Crystal, Symmetry, Theory, B_0 [GPa], measured
IrSF, P3m1, r²SCAN+rVV10, 64, -
BaLaMnN4, P21/m, r2SCAN, 69, -
Sr4Ga2O7, P21/c, r2SCAN, 75, -
Y2TiIr4Si3, P-4m2, r2SCAN, 186, -
VCo2B4, Immm, r2SCAN, 311, -
C5H13Cl3N2Zn, P21, r²SCAN+rVV10, 15, -
CaPtAl, Pbcm, r2SCAN, 79, -
Sr3Zn4Al4, I-43m, r2SCAN, 50, -
K2SnCl4·H2O, Pnma, r2SCAN, 14, -
FeCo2NiN, P4/mmm, r2SCAN, 215, -
dysprosium titanate, Fd-3m, r2SCAN, 208, "bulk modulus 197 GPa (single crystal, resonant ultrasound spectroscopy)"
SrGa2Al2, I4/mmm, r2SCAN, 61, -
Fe4Ni, Fmmm, r2SCAN, 181, "Fe0.8Ni0.2 (alloy, ε (hcp), P63/mmc): bulk modulus 171.8 GPa (high-pressure phase, extrapolated to zero pressure, diamond-anvil XRD)"
La4AsTe2S, P2/m, r²SCAN+rVV10, 68, -
BaMg2MnSe4, Cmcm, r²SCAN+rVV10, 52, -
MgHfIn, P63/mmc, r2SCAN, 87, -
Bi2MgSe4, R-3m, r²SCAN+rVV10, 37, -
Y3Mn2Sb3O14, R-3m, r²SCAN+U, 174, -
Pd8InP2, C2/m, r2SCAN, 163, -
SrPdF6, R-3m, r2SCAN, 65, -
Sr7V4Te12O41, P-1, r2SCAN, 40, -
AgPd3O6, Cmmm, r2SCAN, 196, -
YMn8Fe4, Cm, r2SCAN, 81, -
SrCd11, I41/amd, r2SCAN, 55, -
red mercuric iodide, -, r²SCAN+rVV10, 15, "bulk modulus 15.08 GPa (tetragonal, 293 K, adiabatic, Hill average from single-crystal constants, ultrasonic pulse)"
TiFePt2, I4/mmm, r2SCAN, 219, -
Mn2(SO4)3, R-3, r²SCAN+U, 44, -
C13H11Cl2NO2S, P-1, r²SCAN+rVV10, 12, -
V2CoRh, P4/mmm, r2SCAN, 222, -
Sr2Si5N8, Pmn21, r2SCAN, 169, -
TiFePd6, P4/mmm, r2SCAN, 191, -
D03 Ta3W, -, r2SCAN, 230, -